SevenNet-l3i5 (machine-learned potential) run on Hf2CN [R-3m] (remark: without LO-TO splitting) finished: top zone-centre optical mode = 606 cm⁻¹
bond-order (force field) run on wurtzite GaAs, +0.75% [0001] uniaxial strain (remark: without LO-TO splitting) finished: top zone-centre optical mode = 308 cm⁻¹ [observed: GaAs (P63mc): highest zone-centre phonon = 267 cm⁻¹ (nanostructure, Raman scattering at room temperature)]